Li3SbO4 [P2/c], oxygen vacancy, 4g site at (0.26, 0.14, 0.02)
functional: r2SCAN with HSE06 band edges
remark: further charges may be stable
photoluminescence linewidth at room temperature for recombination of a conduction-band electron with the defect in charge state +1: 0.75 eV

AgAlGe2O6 [C2/c], (110) surface, ending in O over Ag, from the bulk band edges
functional: r2SCAN meta-GGA
ionization energy: 8.0 eV

AgSrP [P6_3/mmc]
functional: r2SCAN meta-GGA
cell volume per atom: 23 Å³ per atom
experimental value: volume 23.09 Å³/atom (diffraction)

Ca0.631Sr0.369O [Fm-3m], random alloy
functional: HSE06 hybrid DFT
calculated band gap with SOC: 5.05 eV
calculated Eg (direct): 5.30 eV
calculated band gap bowing parameter: 0.24 eV

α-quartz SiO2 [P3_221], carbon replacing silicon adjacent to interstitial oxygen
functional: r2SCAN meta-GGA
remark: C_Si–O_i(-2) is lower with its parts further apart
(2-/0) level relative to the valence band maximum: 3.88 eV

Ni4Fe(110) surface [I4/m], outermost layer Ni, subsurface Ni and Fe
functional: r2SCAN meta-GGA
vacuum work function: 4.3 eV
experimental value: Ni4Fe (Fm-3m): work function 5 eV

Al2InSb3(010) surface [Cc], outermost layer InAlSb2, subsurface Al2Sb2
functional: r2SCAN+rVV10
surface energy γ: 0.7 J/m^2

ordered InAs0.25P0.75 [P-43m], oxygen replacing phosphorus
functional: r2SCAN+rVV10 with HSE06 band edges
(0/+) level relative to the valence band maximum: 0.97 eV
(0/+) level's depth below the conduction band minimum: 0.17 eV
(-/0) level relative to the valence band maximum: 1.06 eV
(-/0) level's depth below the conduction band minimum: 0.08 eV

A15 Cr3Ge(211) surface, outermost layer Cr, subsurface CrGe
functional: r2SCAN meta-GGA
mean of the two principal surface stresses (tension positive): -0.7 N/m

CoIrZn6 [Pmm2], (100) surface, ending in IrZn3 over CoZn3
functional: r2SCAN meta-GGA
vacuum work function: 4.8 eV

LiNbxTa1−xO3 (x = 0.625) [R3c], disordered solid solution
functional: HSE06 hybrid DFT
calculated band gap with SOC: 5.04 eV
calculated Eg (direct): 5.13 eV
calculated band gap bowing parameter: 0.59 eV
bowing parameter with spin-orbit coupling: 0.47 eV

ZrHfN(10-10) surface [P3m1], outermost layer Hf, subsurface N
functional: r2SCAN meta-GGA
vacuum work function: 3.9 eV

GaCd2AgSe4 [I-42m], cadmium vacancy, in the growth environment that most promotes this defect
functional: r2SCAN+rVV10 with HSE06 band edges
remark: further charges may be stable
formation energy in the +2 charge state with the Fermi level at the valence band maximum: 1.96 eV
formation energy in the -1 charge state with the Fermi level at the valence band maximum: 1.99 eV
formation energy in the -2 charge state with the Fermi level at the valence band maximum: 2.71 eV

W [Im-3m], Ti migration by the vacancy mechanism, bcc, on W's site, paired with a vacancy of W
functional: r2SCAN meta-GGA
migration barrier for 3D percolation: 1.93 eV
max. ETS over solute jumps: 1.31 eV
activation energy for diffusion (Ea): 5.64 eV
formation energy of a vacancy: 3.67 eV
impurity-vacancy binding energy (positive for attraction): -0.04 eV

Sr2.7Ba0.3V2O8 [R-3m], disordered solid solution
functional: HSE06 hybrid DFT
remark: The cell didn't keep the structure that is given, since the atoms of one kind of site moved 0.20 Å together, so its values are those of a distorted form
calculated E_gap: 5.3 eV

YNiP [P63/mmc], (10-10) surface, ending in half a plane of Y over NiP
functional: r2SCAN meta-GGA
mean of the two principal surface stresses (tension positive): -0.1 N/m